First-principles data

Sr<sub>2</sub>ScTaO<sub>6</sub> (Pmm2, orthorhombic) by DFT (r2SCAN) => calculated band gap 1.92 eV
Ag<sub>2</sub>Ta<sub>4</sub>O<sub>11</sub> (R-3c, rhombohedral) by DFT (PBEsol) => calculated band gap 2.20 eV [measured: band gap = 3.9 eV (powder)]
brunogeierite (Fe<sub>2</sub>GeO<sub>4</sub>) by DFT (PBE) => calculated band gap 0.00 eV [measured: optical gap = 2.3 eV (spinel, single crystal, approximate, optical absorption edge)]
ordered Sc<sub>0.5</sub>In<sub>0.5</sub>N (Cm, monoclinic) by DFT (r2SCAN) => calculated band gap 1.87 eV
RuAl (R-3m, rhombohedral) by DFT (PBEsol) => calculated band gap 0.00 eV [measured: RuAl (Pm-3m): band gap = 0 eV (metallic, no gap)]
MgBi<sub>2</sub>TiO<sub>6</sub> (R-3, rhombohedral), +3% equibiaxial strain in (0001) by WC => calculated band gap 2.55 eV
Li<sub>2</sub>TaNbO<sub>6</sub> (R-3, rhombohedral), 12 GPa by DFT (PBE) => calculated band gap 3.00 eV
SnGeSeTe (Pm, monoclinic), +3.6% shear deformation between [100] and [010] by r²SCAN+rVV10 => calculated band gap 0.67 eV
SnSi<sub>2</sub>Ge<sub>3</sub> (Imm2, orthorhombic), +1% [001] uniaxial strain, lateral dimensions fixed by HSE06@PBE => calculated band gap 0.84 eV
SiO<sub>2</sub> (C2, monoclinic) by HSE06+D3(BJ)-ATM => calculated band gap 7.42 eV [measured: SiO2 (phase not stated): band gap = 9.0 eV (300 K)]
ordered AuGa<sub>0.25</sub>Al<sub>1.75</sub> (R3m, rhombohedral) by DFT (PBEsol) => calculated band gap 0.00 eV
ordered In<sub>0.25</sub>Ga<sub>0.75</sub>Se (P3m1, trigonal), -1.5% equibiaxial strain in (0001) by PBE+D3(BJ) => calculated band gap 0.87 eV
HfPbPBr, two-dimensional (2D) nanosheet by DFT (PBEsol) => calculated band gap 0.00 eV
CuSn<sub>3</sub>O<sub>4</sub> (P4mm, tetragonal), -0.8% equibiaxial strain in (001) by r²SCAN+D3(BJ) => calculated band gap 0.00 eV
Li<sub>2</sub>CaSiO<sub>4</sub> (P3<sub>1</sub>21, trigonal), under uniaxial strain of -1.2% in the [0001] direction by DFT (PBEsol) => calculated band gap 4.85 eV
ZrSiO<sub>4</sub> (F-43m, cubic) by hybrid DFT (HSE06) => calculated band gap 6.42 eV [measured: ZrSiO4 (amorphous): band gap = 6.0 eV]
AlBN<sub>2</sub> (P3m1, trigonal), -2.4% equibiaxial strain in (0001) by PW91 => calculated band gap 3.87 eV
K2HF (P4/mmm), +3% biaxial strain in the (110) plane, other dimensions held by GW (G₀W₀@PBE) => calculated band gap 6.74 eV
Ga<sub>2</sub>B<sub>3</sub>N<sub>4</sub>As (Imm2, orthorhombic) by DFT-LDA => calculated band gap 0.53 eV
AuCu<sub>2</sub>AsSe<sub>3</sub>S (Cm, monoclinic), under uniaxial strain of +3% in the [001] direction by DFT (PBE) => calculated band gap 0.00 eV
ZrNbO<sub>4</sub> (P-4m2, tetragonal), +1.5% equibiaxial strain in (001) by revPBE => calculated band gap 0.00 eV
KAg<sub>2</sub>BN<sub>2</sub> (I4/mmm, tetragonal) by PBE+D3 => calculated band gap 0.00 eV
TiTa<sub>2</sub>Si<sub>6</sub> (C222, orthorhombic) by DFT-LDA => calculated band gap 0.00 eV
Sr<sub>2</sub>Cl<sub>2</sub>BrI (R3m, rhombohedral), +3.6% equibiaxial strain in (0001) by GLLB-SC => calculated band gap 7.97 eV
Ti<sub>3</sub>Ni<sub>3</sub>GeSi<sub>2</sub> (P-62m, hexagonal), 12 GPa by SCAN => calculated band gap 0.00 eV
CuZn<sub>3</sub>O<sub>4</sub> (C2/m, monoclinic), (001) in-plane biaxial strain of -1.5%, no out-of-plane cell relaxation by DFT-LDA => calculated band gap 0.00 eV
ordered In<sub>0.5</sub>Al<sub>0.5</sub>N (P3m1, trigonal), under uniaxial strain of +1.5% in the [1-100] direction by GW (G₀W₀@PBE) => calculated band gap 1.77 eV [measured: In0.5Al0.5N (alloy, wurtzite, P63mc): optical gap = 2.56 eV (film, sputtered on sapphire, degenerate n-type 10^20-10^21 cm-3, Burstein-Moss shifted)]
HfSSe (P3m1, trigonal), under uniaxial strain of +1.5% in the [1-100] direction by rev-vdW-DF2 => calculated band gap 0.72 eV
Y<sub>3</sub>Sc<sub>2</sub>InN<sub>6</sub> (P3m1, trigonal), +1% equibiaxial strain in (0001) by hybrid DFT (HSE06) => calculated band gap 1.49 eV
ordered Ge<sub>0.25</sub>Si<sub>0.75</sub>O<sub>2</sub> (C2, monoclinic) by HSE03 => calculated band gap 6.44 eV
MoHf2CN2 (#156), (0001) plane strained biaxially by -0.5% by revPBE => calculated band gap 0.00 eV
LaRu3Si2 (P6/mmm) by optB86b-vdW => calculated band gap 0.00 eV [measured: LaRu3Si2 (phase not stated): band gap = 0 eV (a metal, no gap)]